DFT results

With DFT-r2SCAN, we obtain for NaPd<sub>2</sub>In<sub>4</sub> in #123 a shear modulus of 33 GPa and a Young's modulus of 87 GPa. Calculations on Sc<sub>4</sub>C<sub>2</sub>S in #166 with DFT-r2SCAN (remark: the magnetic order is undecided) yield a site magnetic moment (max.) of 0.04 μB, a J<sub>s</sub> of 0.04 T and an absolute value of the spin polarization at E<sub>F</sub> of 41 %. With DFT-HSE06, we obtain for ScAsTe in #62 (temperature: 300) a HSE06 κ<sub>ph</sub>(300 K) along the crystallographic c axis from the Peierls–Boltzmann equation of 4.07 W/(m K). With r²SCAN+rVV10, we obtain for α-zinc aluminum sulfide a calculated density of 3.30 g/cm3, an energy relative to competing phases of -39 meV per atom and a cohesive energy E<sub>c</sub> of 4.29 eV atom⁻¹. When it is measured, the density is 3.306 g/cm³ (spinel, calculated from lattice parameter). Calculations on CaAl2Se2S2 in R-3m with DFT-HSE06 yield a calculated smallest valence-to-conduction band separation at the same k-point of 2.80 eV. Calculations on SbSe<sub>2</sub> in #12 with strained cells' levels (r²SCAN, without spin-orbit coupling) yield a hole deformation potential of 2.3 eV. With RPBE against the same mixture relaxed again, we obtain for Fe<sub>7</sub>InN<sub>2</sub> in #225 (compare: mixture) an energy above the competing-phase mixture (RPBE) of 55 meV per atom. Calculations on CdZn<sub>3</sub>Se<sub>4</sub> in #215 with DFT-HSE06 yield a lattice thermal conductivity along the a axis at room temperature from the Boltzmann transport equation with HSE06 of 8.83 W/(m K), a HSE06 phonon thermal conductivity in the b direction at room temperature from Boltzmann transport theory of 8.83 W/(m K), a HSE06 κ<sub>ph</sub>(300 K) along the crystallographic c axis from the Peierls–Boltzmann equation of 8.83 W/(m K), a thermal-conductivity-weighted median phonon mean free path at room temperature from HSE06 BTE calculations of 124.7 nm, an average isotopically pure lattice thermal conductivity at room temperature (BTE, HSE06) of 9.11 W/(m K) and a τ<sub>4ph</sub>⁻¹/τ<sub>tot</sub>⁻¹ for heat-carrying phonons at room temperature (HSE06, Boltzmann equation) of 15.0 %. With r²SCAN+rVV10, we obtain for PdZnIn in #62 an E<sub>form</sub> of -0.43 eV atom⁻¹. Calculations on Ti<sub>6</sub>InBi in #200 with DFT-PBEsol yield a shear modulus of 32 GPa and a Young's modulus of 88 GPa. Calculations on Ag6IrF12 in R-3 with DFT-r2SCAN (remark: the magnetic order is undecided) yield a magnetic moment per atom of 0.16 μB/atom. Calculations on La<sub>2</sub>Pd<sub>2</sub>O<sub>5</sub> in #84 with DFT-r2SCAN yield a bulk modulus B<sub>0</sub> of 144 GPa. Calculations on CdAlBiTe in #160 with DFT-HSE06 (remark: without LO-TO splitting) yield a top zone-centre optical mode of 301 cm⁻¹. Calculations on NaCl-type yttrium monotelluride with DFT-r2SCAN yield an atomic volume of 29.3 Å³/atom. When it is measured, the volume is 28.30 Å³/atom (diffraction). With r²SCAN+rVV10, we obtain for Ba<sub>3</sub>Zn<sub>2</sub>Sb<sub>4</sub> in #12 a bulk modulus B<sub>0</sub> of 38 GPa. Calculations on Al<sub>2</sub>MoO<sub>6</sub> in #136 with Boltzmann equation in the hybrid HSE06 yield a fractional contribution of the wave-like channel to κ<sub>ph</sub> at room temperature (BTE, HSE06 force constants) of 8.52 %, a lattice thermal conductivity anisotropy ratio κ<sub>max</sub>/κ<sub>min</sub> at room temperature (BTE, HSE06) of 1.22, a phonon thermal conductivity κ<sub>ph</sub> in the direction where it is lowest, from the Boltzmann equation with HSE06 at room temperature of 8.57 W/(m K), a mean ratio of phonon linewidth to phonon frequency at room temperature from the Boltzmann equation with HSE06 force constants of 2.63 %, a HSE06-BTE ⟨κ<sub>l</sub>⟩ at room temperature of 9.82 W/(m K) and a κ<sub>l</sub>,avg (HSE06, T = 300 K, grain size 20 nm) of 4.81 W/(m K).